Calculated properties

At the r²SCANh level, Cd2SeTe [I-42d] shows a computed bandgap energy of 1.5 eV.
According to HSE06, chalcopyrite-type CuPN₂ has a computed bandgap energy of 3.3 eV.
According to mTASK, CsInO₂ [R3̄m, rhombohedral] has a computed bandgap energy of 3.7 eV.
According to LDA, As4Se5 [P21/m] (on the lattice of As4S5) has a computed bandgap energy of 0.5 eV.
According to HSE06, AgPd [I4₁/amd, tetragonal] has a computed bandgap energy of 0.0 eV.
According to DD-r²SCANH, ordered Mg₀.₃₇₅Cd₀.₁₂₅Zn₀.₅S [P3m1, trigonal] has a computed bandgap energy of 3.6 eV.
At the HSE06 level, Ca₂Sn₃Al [P1, triclinic] shows a computed bandgap energy of 0.0 eV.
At the LDA level, Cs₂MnI₅Br [I4mm, tetragonal] shows a computed bandgap energy of 0.0 eV.
According to sX-LDA, Ca₃AlGa₂Si₂NbO₁₄ [C2, monoclinic] (+1% uniaxial strain along [100]) has a computed bandgap energy of 5.2 eV.
According to GW (G0W0@r²SCAN), Ba₂LaRuO₆ [R3̄, rhombohedral] (+1.5% biaxial strain in the (0001) plane) (remark: not the ground state) has a computed bandgap energy of 1.9 eV.
According to HISS, Sr₂NiAgSi₆ [Amm2, orthorhombic] has a computed bandgap energy of 0.0 eV.
At the PBEsol+D3 level, ordered K₀.₅Li₀.₅CuBr₂ [I222, orthorhombic] (+1% uniaxial strain along [010]) shows a computed bandgap energy of 1.8 eV.
At the HSE06 level, ZrCoGe₂Si₂ [R3m, rhombohedral] shows a computed bandgap energy of 0.0 eV.
At the PBEsol level, ZnCd₂C₃N₆ [C2/m, monoclinic] shows a computed bandgap energy of 2.2 eV.
At the WC level, SrMnGe [P4/nmm, tetragonal] (+2% uniaxial strain along [001]) shows a computed bandgap energy of 0.0 eV.
According to HSE06, ordered ZnS₀.₂₅Te₀.₇₅ [Pmm2, orthorhombic] has a computed bandgap energy of 1.9 eV.
At the DD-r²SCANH level, ordered Ba₀.₅Sr₀.₅ClBr [P4mm, tetragonal] shows a computed bandgap energy of 6.9 eV.
According to r²SCAN+rVV10, NiAlSn [F4̄3m, cubic] has a computed bandgap energy of 0.0 eV.
According to B1WC, CuGa₃Sb₂Te₂ [P4̄m2, tetragonal] has a computed bandgap energy of 0.7 eV.
At the BEEF-vdW level, CaMgRh₂Ge₂ [P3̄m1, trigonal] shows a computed bandgap energy of 0.0 eV.
At the LDA level, Co3PtN [Pm-3m] (+2% biaxial strain in the (001) plane, other dimensions held) shows a computed bandgap energy of 0.0 eV.
According to PBEsol+SOC, Cu₂CrGaO₄ [C2/m, monoclinic] has a computed bandgap energy of 1.1 eV. Experimentally, CuGa0.5Cr0.5O2 (alloy, rhombohedral delafossite, R-3m) has a band gap of 2.79 eV (film, 300 K, UV-Vis transmittance).
At the rMGGAC level, CdB₂GeO₆ [R3̄, rhombohedral] (on the lattice of MgB2GeO6) shows a computed bandgap energy of 5.7 eV.
According to LDA, moissanite-6H (SiC) (at 7.5 GPa) has a computed bandgap energy of 2.0 eV. In experiments on SiC (6H, P63mc) at ambient pressure, the band gap is 2.86 eV (298 K, indirect).